Simulation summary

formula; system; expt.; theory; result
monoclinic Ba2BiTaO6; under uniaxial strain of +2% in the [001] direction; -; DFT (r2SCAN); static dielectric constant ε_0 160.0
m-ZrO2; -; band gap 5.5 eV; hybrid DFT (HSE06); theoretical VBM–CBM gap 5.21 eV